When Rb2MgMnF6 (P4/mmm) is calculated with r²SCAN (remark: not the ground state), the maximum local spin moment is 4.404 μB.
We ran HSE06 on an orthorhombic lanthanum vanadium trioxide(100) slab (thickness t = 5.5 Å) (remark: not the ground state) and found that its maximum local spin moment is 1.522 μB.
When triclinic Mo2TiZr2HfO12 (#1) is calculated with r²SCAN, the maximum local spin moment is 1.046 μB.
We ran Hartree-Fock on orthorhombic V2CaO5 (#63) and found that its maximum local spin moment is 0.861 μB.
We ran r²SCAN on the (11-20) surface of La2FePdO6 (R-3) (8.5 Å film) (remark: not the ground state) and found that its maximum local spin moment is 3.319 μB.
We ran r²SCAN on a tetragonal Au8V(110) slab (#139) (thickness t = 12.3 Å) (remark: not the ground state) and found that its maximum local spin moment is 2.568 μB.
When the (100) surface of U3O8 (Cmmm) (3.5 Å film) is calculated with r²SCAN (remark: doubtful: the cell isn't fully relaxed), the maximum local spin moment is 0.862 μB.
When Bi substituting for Mg (site 2 of 2) in MgS (Pmmn) (1 in 24) is calculated with TASK (remark: doubtful: the result may have an error that comes from the set-up or the analysis), the maximum local spin moment is 0.404 μB.
When a sheet of Mn2CoO6 (C2/m) (2 layers) is calculated with HSEsol (remark: not the ground state), the maximum local spin moment is 2.805 μB.
We ran HSE06 on a tetragonal Pd2NpGe2(100) slab (#139) (thickness t = 8.2 Å) (remark: doubtful: the result may have an error that comes from the set-up or the analysis) and found that its maximum local spin moment is 3.887 μB.
When Na3Fe3Se6HO23 (P1) is calculated with r²SCAN, the maximum local spin moment is 4.029 μB.
We ran SCAN+rVV10 on cubic AlRuSr2O6 (#225) (remark: not the ground state) and found that its maximum local spin moment is 1.923 μB.
As measured, BiFeO3 (R3c) has an ordered moment of 3.8 μB (for Fe, approximate). When rhombohedral BFO (#161) is calculated with revTPSS, the maximum local spin moment is 3.764 μB.
When monoclinic Ni2LaO4 (#15) is calculated with r²SCAN, the maximum local spin moment is 0.491 μB.
When a tetragonal USbSe(100) slab (#129) (thickness t = 8.2 Å) is calculated with r²SCAN (remark: doubtful: differences from other cells or methods may come from unequal k-meshes, smearings or other settings), the maximum local spin moment is 2.535 μB.
We ran r²SCAN on a monoclinic MnCrY2O6(010) slab (#14) (thickness t = 11.3 Å) (remark: not the ground state) and found that its maximum local spin moment is 3.386 μB.
When a cubic ReTl2Cl6(111) slab (#225) (thickness t = 11.2 Å) is calculated with r²SCAN (remark: not the ground state), the maximum local spin moment is 2.025 μB.
In the lab, LuFeO3 (P63cm) shows an ordered moment of 2.84 μB (for Fe, at 6 K, by neutron diffraction, on a bulk sol-gel sample). We ran r2SCAN+rVV10 on orthorhombic LuFeO3 (Pnma) and found that its maximum local spin moment is 4.067 μB.
When SrCaRuCuO6 (R3) is calculated with PBEsol, the maximum local spin moment is 1.080 μB.
We ran r2SCAN+rVV10 on MgMn2P2O8F2 (P-1) and found that its maximum local spin moment is 3.472 μB.
When a (110)-oriented film of ZrMnSrN3 (≈9-Å-thick layer with the outermost Sr substituted by Ca, indices in the ordered crystal's lattice basis) is calculated with HSE06, the maximum local spin moment is 2.394 μB.
We ran vdW-DF2 on BaCoS2O8 (C2/m) and found that its maximum local spin moment is 2.637 μB.
When Ruddlesden–Popper Mn2Ca3O7 (#36) is calculated with PBEsol (remark: not the ground state), the maximum local spin moment is 2.456 μB.
When a (100)-oriented film of VCsS3 (≈10-Å-thick layer with the outermost S substituted by O, indices in the ordered crystal's lattice basis) is calculated with PBEsol, the maximum local spin moment is 0.732 μB.